Calculated properties

## Ga2Li2Y (space group I4/mmm, #139)
MS-PBEl results
remark: doubtful: it includes the strain energy of another functional's geometry
formation energy: -0.32 eV per atom

## Ag2BaGe2 (space group I4/mmm, #139), +2.4% uniaxial deformation along [100], cell otherwise fixed
MVS results
density of states within about 0.2 eV of the Fermi level: 0.368 states/eV per atom

## Nb8Co3Cu (space group C222)
PET-OMat-S (machine-learned potential) results
formation energy: -0.09 eV per atom

## Ni2MgTe3 (space group P6_322, #182), -0.8% (0001) biaxial strain
PBEsol+SOC results
volume: 20.0 Å³ per atom

## ZnPtC4N4 (space group P4_2/mcm, #132), at 3 GPa
HSE06 results
theoretical smallest direct gap: 5.065 eV

## AgCoLa2 (space group R3m, #160)
PET-OMat-S (machine-learned potential) results
elastic Debye temperature: 169.4 K

## C2N2Te (space group Cmce, #64), at 1.5 GPa
HSE06+D3 results
theoretical band gap: 4.03 eV

## PuCoC2 (space group Amm2), +1.5% biaxial strain in the (001) plane
CHGNet 0.3.0 (machine-learned potential) results
lowest optical phonon at the zone centre (negative if imaginary): 115.7 cm⁻¹

## Mn5Au7 (space group C2/m)
MACE-MPA-0 (machine-learned potential) results
remark: without LO-TO splitting
highest zone-center phonon frequency: 195 cm⁻¹

## AuAgK2Rb2P2 (space group Pm, #6)
M06 results
theoretical band gap: 2.40 eV

## ZrScNO2 (space group I2_12_12_1, #24)
HSE06 results
theoretical band gap: 3.38 eV

## Ru8Si (space group I4/mmm)
PBEsol results
formation energy: 0.00 eV per atom

## AgCu2 (space group I4/mmm, #139)
vdW-DF2 results
density of states within about 0.2 eV of the Fermi level: 0.267 states/eV per atom
mean Fermi velocity: 10.86 10⁵ m/s

## ordered In0.75Ga0.25Te0.5S0.5 (space group F222, #22), at 3 GPa
r2SCAN results
remark: doubtful: the k-mesh, or the interpolation on it, may be too coarse
volume: 26.3 Å³ per atom

## CaSbAsO6 (space group P-31m, #162)
PBEsol results
volume: 12.6 Å³ per atom

## VCo2Sn (space group Fm-3m)
PET-OMat-S (machine-learned potential) results
volume: 13.6 Å³ per atom
experimental value: volume = 13.46 Å³/atom (diffraction)

## C5As4 (space group R3c, #161)
optB88-vdW results
mean electron effective mass: 2.23 electron masses

## ordered Mo0.75W0.25Te0.5S0.5Se (space group Pm, #6)
N12-SX results
theoretical band gap: 0.79 eV

## SrNbF6 (space group Fm-3m), -3.6% uniaxial strain along [110]
SCAN+rVV10 results
density of states within about 0.2 eV of the Fermi level: 1.776 states/eV per atom
energy relative to the unstrained cell: 1.344 meV/atom
uniaxial stress, positive in tension: -0.524 GPa

## ThK4S4 (space group C2/m, #12)
HSE06 results
bulk modulus: 22 GPa

## Pd2SrSi2 (space group P4/nmm, #129)
r2SCAN+D3(BJ)-ATM results
volume: 18.3 Å³ per atom

## Pb3Zn3S2Se4 (space group P-3m1)
PBEsol results
volume: 22.2 Å³ per atom

## V2Ti2O7 (space group C2/m)
r2SCAN results
theoretical band gap: 0.53 eV

## C28H20N2O2S2 (space group P2_1/c, #14), at 1.5 GPa
rVV10 results
volume: 9.1 Å³ per atom
experimental value: C28H20N2O2S2 (P21/c) at ambient pressure: volume = 10.08 Å³/atom (123 K, diffraction)

## ScGeBiTe4, freestanding sheet, in-plane ε_xx = ε_yy = +1%
r2SCAN results
remark: doubtful
electron affinity: 5.06 eV

## B2 MnPd (space group Pm-3m), -2% biaxial strain in the (111) plane
SevenNet-l3i5 (machine-learned potential) results
remark: not the ground state
energy relative to the unstrained cell: 8.942 meV/atom
mean in-plane stress, positive in tension: -4.738 GPa

## Pd8Zr (space group I4/mmm, #139)
r2SCAN results
volume: 15.5 Å³ per atom

## kesterite CZTSe
HSE06 results
theoretical smallest direct gap: 0.901 eV
experimental value: band gap = 0.93 eV (tetragonal (kesterite or stannite), 300 K, spectroscopic ellipsometry)

## RhRbCs2O6 (space group Fm-3m, #225), -1% (001) biaxial strain
LDA results
remark: doubtful: the average over energy may be far from the value at the Fermi level itself, and can even change the other way
density of states within about 0.2 eV of the Fermi level: 1.479 states/eV per atom

## lutetium fluoride (space group P6_3/m, #176), cell parameters taken from NpF3
OFR2 results
theoretical band gap: 6.74 eV

## GaAlMn2N (space group P4/mmm, #123)
PBEsol results
lowest optical phonon at the zone centre (negative if imaginary): -151.1 cm⁻¹

## Ga6P3AsSb2 (space group P3m1, #156)
PBEsol results
elastic constant C44: 35.21 GPa
Poisson's ratio (Hill average): 0.248
Vickers hardness (empirical estimate): 6.109 GPa
longitudinal speed of sound in a polycrystal: 4.945 km/s
transverse speed of sound in a polycrystal: 2.863 km/s
elastic Debye temperature: 331.4 K